KIrS₂ [R3̄m, no. 166] by TASK => harmonic mean of the directional hole effective masses 0.902 m_e
MgZnS2 [I-42d], at 2 GPa by HSE06 => calculated E_gap 4.07 eV
RbGaTe₂ [I4/mcm, no. 140] by SCAN => calculated E_gap 1.18 eV
Ba₃Mn₂O₈ [R3̄m, no. 166] by r2SCAN => volume per atom 15.6 Å^3/atom [measured: volume 15.53 Å³/atom (295 K, diffraction)]
Ti₃Ru [Immm, no. 71] by PBEsol => polycrystalline transverse sound velocity 3.417 km s⁻¹, Debye temperature Θ_D from the average sound velocity 457.8 K
Li₂MgTiSe₄ [I4̄, no. 82] by SevenNet-l3i5 (machine-learned potential) => ΔH_f -1.17 eV atom⁻¹
VTiSi [I4/mmm, no. 139] by PBEsol (remark: doubtful) => Drude plasma energy ħω_p averaged over directions 3.705 eV, c-axis unscreened plasma energy 2.893 eV
Ga₈SbP₇ [F4̄3m, no. 216] by PET-OMAD-S+D3(BJ) (machine-learned potential) => lattice thermal conductivity at 300 K, averaged over x, y and z 28.74 W/m-K, isotopically pure lattice thermal conductivity κ_pure at 300 K, averaged over x, y and z 29.91 W/m-K
Al₂Sn₄O₁₁ [P1̄, no. 2] by r2SCAN+D3(BJ) => mean clamped-ion dielectric constant 3.527, static refractive index n(0) averaged over directions 1.878
MgLaY [I4mm, no. 107] by r2SCAN => unit-cell edge length a 3.849 angstrom, c 12.86 angstrom, crystal density 4.395 g/cm^3, mean NN distance 3.340 angstrom
LaRu [Pm3̄m, no. 221] by r2SCAN+SOC => volume per atom 22.4 Å^3/atom
Ta₂O₅ [Cmmm, no. 65] by PBEsol => mean clamped-ion dielectric constant 5.412, static refractive index n(0) averaged over directions 2.326 [measured: Ta2O5 (phase not stated): electronic permittivity 4.84 (refractive index squared), refractive index 2.24 (single crystal, at 514.5 nm)]
MgY₃O [Pm3̄m, no. 221] by PET-OMAD-S (machine-learned potential) => bulk modulus B_0 72 GPa
Ca₄Te₃O [Pm3̄m, no. 221] by r2SCAN => CBM effective mass 0.37 m_e
SrPbCd2O2S2 [P3m1] by rVV10 => bulk modulus B_0 62 GPa
IrGaS [Pmn21] by r2SCAN (remark: without LO-TO splitting) => ω_max(Γ) 419 cm-1
Na₂PbSnCl₆ [R3, no. 146], under uniaxial strain of -3% in the [0001] direction by r2SCAN => volume per atom 28.3 Å^3/atom
NaGaO₂ [R3̄m, no. 166], using the CuGaO₂ cell parameters by r2SCAN-L => calculated lowest direct band-gap energy E_dir 2.241 eV
Ca2ScBiO6 [R-3] by r2SCAN => static dielectric constant 37.1
CuAgGa₂S₂Se₂ [P1, no. 1] by PBEsol => harmonic mean of the directional hole effective masses 0.215 m_e, G_H 26.52 GPa, modulus of elasticity (Hill average) 70.84 GPa, VRH Poisson's ratio 0.336, longitudinal wave velocity of the polycrystalline aggregate 4.524 km s⁻¹
Sn3SeS5 [P3m1], +0.75% biaxial strain in the (0001) plane by GLLB-SC => calculated lowest direct band-gap energy E_dir 2.217 eV
Hg₃Cu [Pm3̄m, no. 221] by PBEsol => electronic density of states near the Fermi level (within about 0.4 eV) 0.351 states/eV per atom, highest phonon frequency at q = 0 for the cell used in the calculation 139.9 cm-1
Al5N2P2As [Imm2] by MACE-MPA-0 (machine-learned potential) (remark: doubtful: it relaxed to a cell whose proportions differ from the given one's by over 8%) => bulk modulus B_0 106 GPa
PdNiSn [P4₂/mmc, no. 131] by PET-OMat-S (machine-learned potential) => ΔH_f -0.24 eV atom⁻¹